We ran r2SCAN on Au3AgSn3 [No. 8] ((100) plane strained biaxially by -0.5%) and found that its density of states within about 0.2 eV of the Fermi energy is 0.351 states/eV per atom, its strain energy per atom is 0.273 meV atom⁻¹ and its half-trace of the in-plane stress tensor (compression negative) is -0.434 GPa.
When CoNi4Al5 [No. 156] is calculated with PBEsol, the a is 2.710 angstrom, the lattice constant c is 19.62 angstrom, the mass density is 5.704 g/cm3, the average distance from each atom to its closest neighbor is 2.418 angstrom, the minimum first-shell coordination distance d_min of Ni is 2.399 angstrom and the maximum first-shell bond length around nickel is 2.710 angstrom.
When RbCd4P2As [No. 166] is calculated with PET-OMat-S (machine-learned potential), the ΔHf is -0.20 eV atom⁻¹.
We ran LDA on Pt3Hg5 [No. 65] (same cell size and shape as Pt3Ag5) (remark: doubtful) and found that its density of states within about 0.2 eV of the Fermi energy is 0.277 states/eV per atom.
When LuTaO4 [Cmc21] (+1% uniaxial strain along [001]) is calculated with PBEsol, the mean atomic volume is 13.1 Å^3/atom. When unstrained LuTaO4 (P2/c) is measured, the volume is 11.92 Å³/atom (diffraction).
When Sr3Ca3Zn2 [No. 10] is calculated with PET-OMat-S (machine-learned potential) (remark: without LO-TO splitting), the highest-frequency Γ mode without LO–TO splitting is 157 cm^-1.
We ran PBEsol on WGeO4 [No. 52] ((001) plane strained biaxially by +1%) (remark: doubtful) and found that its reciprocal of the direction-averaged inverse hole effective mass is 2.710 m0.
We ran r2SCAN on NbIrAgAl [No. 131] (same cell size and shape as NbIrCuAl) and found that its R at 589 nm is 50.42 %, its index of refraction n for 589 nm light is 3.594, its extinction coefficient k at 589 nm is 2.809, its index of refraction n for 193 nm light is 2.087 and its extinction coefficient k at 193 nm is 2.307.
We ran LAK on TaF3Cl [No. 221] and found that its ΔHf is -2.51 eV atom⁻¹.
When CdIn2Se4 [P-42m] (on the lattice of MgIn2Se4) is calculated with B3LYP, the calculated band gap is 1.94 eV. Experimentally, unstrained CdIn2Se4 (P-42m) has a band gap of 1.55 eV (photocurrent spectral response in a photoelectrochemical cell).
We ran PBEsol on CdGeP2 [No. 115] and found that its mean atomic volume is 22.2 Å^3/atom. As measured, CdGeP2 (I-42d) has a volume of 22.15 Å³/atom (diffraction).
We ran AM05 on Au2PdAg [No. 225] and found that its density of states within about 0.2 eV of the Fermi energy is 0.281 states/eV per atom and its mean Fermi velocity ⟨vF⟩ is 9.432 10⁵ m/s.
When ZrSi2 [No. 181] (same cell size and shape as TaSi2) is calculated with PET-OMat-S (machine-learned potential), the Hill-averaged shear modulus GH is 102.2 GPa, the VRH Young's modulus is 262.4 GPa, the elastic tensor component C11 is 349.1 GPa, the elastic tensor component C12 is 116.3 GPa, the elastic tensor component C13 is 115.0 GPa and the elastic tensor component C33 is 433.9 GPa. In the lab, unstrained ZrSi2 (Cmcm) shows a Young's modulus of 234.8 GPa (ceramic, 293 K, hot pressed, grain size 20-30 um).
We ran HSE06 on Ag2HgBr2I2 [No. 1] and found that its ΔHf is -0.54 eV atom⁻¹.
We ran HSE06 on Mn2AlB2 MAB phase ((100) plane strained biaxially by +1.2%) and found that its calculated band gap is 0.00 eV. In the lab, unstrained Mn2AlB2 (Cmmm) shows a band gap of 0 eV (metallic, no gap).
When MgCd2Te3 [No. 8] (same cell size and shape as MgZn2Te3) is calculated with r2SCAN, the Debye temperature from elastic constants is 139.5 K.
When face-centered cubic Ar (at p = 3 GPa) is calculated with PET-OMat-S+D3(BJ) (machine-learned potential), the mean atomic volume is 31.6 Å^3/atom.
We ran PBEsol on PtNi4In [No. 187] and found that its mass density is 11.75 g/cm3, its average distance from each atom to its closest neighbor is 2.424 angstrom, its a is 4.196 angstrom, its lattice constant c is 5.048 angstrom and its average of the 11 shortest interatomic distances from the Pt site is 2.598 angstrom.
We ran r2SCAN on Ti3Ru4Ir2Al3 [No. 164] (remark: doubtful: the average over energy may be far from the value at the Fermi level itself, and can even change the other way) and found that its density of states within about 0.4 eV of the Fermi energy is 0.479 states/eV per atom.
When Li4CdN2 [No. 12] ((0001) plane strained biaxially by -1.2%) is calculated with MN15-L (remark: doubtful), the extinction coefficient k at 589 nm is 0.397.
When Li2MgY3S6 [No. 12] is calculated with r²SCAN+SOC, the density of states within about 0.4 eV of the Fermi energy is 0.228 states/eV per atom.
When MgCdSn4O6 [Pm] is calculated with DSH, the calculated minimum direct energy gap is 1.956 eV.
We ran MS0 on ZrS [No. 189] and found that its calculated band gap is 0.00 eV. In the lab, ZrS (NaCl type, Fm-3m) shows a band gap of 0 eV (a metal, no gap).
We ran MACE-MPA-0 (machine-learned potential) on Hf2ZrNi4Si4 [Immm] and found that its mean atomic volume is 14.2 Å^3/atom.
We ran TASK on Na3AlF6 [I4/mmm] (remark: doubtful) and found that its reciprocal of the direction-averaged inverse hole effective mass is 6.004 m0.
When a sheet of WMo2ReS8 (-2% uniaxial strain along a shortest lattice vector) is calculated with PBEsol, the E_vac − EF is 4.11 eV.
We ran r2SCAN on Rh3Co4Ag [Cm] and found that its density of states within about 0.2 eV of the Fermi energy is 0.824 states/eV per atom, its spin polarization around the Fermi energy is -34.68 % and its maximum local spin moment is 2.131 μB.
We ran AM05 on CrOF2 [No. 123] (remark: not the ground state) and found that its magnetization M is 0.50 μB/atom.
We ran PBEsol on ScAuS2 [R-3m] (remark: without LO-TO splitting) and found that its highest-frequency Γ mode without LO–TO splitting is 272 cm^-1.
When 1T-NbSe2 [No. 164] is calculated with HSE06+D3(BJ), the density of states within about 0.2 eV of the Fermi energy is 0.451 states/eV per atom and the mean Fermi velocity ⟨vF⟩ is 6.038 10⁵ m/s.
When C2H2Cl4 [P21/c] is calculated with DD-r²SCANH, the calculated band gap is 8.74 eV.
When Y2S2Se [Immm] is calculated with r2SCAN, the calculated band gap is 2.26 eV.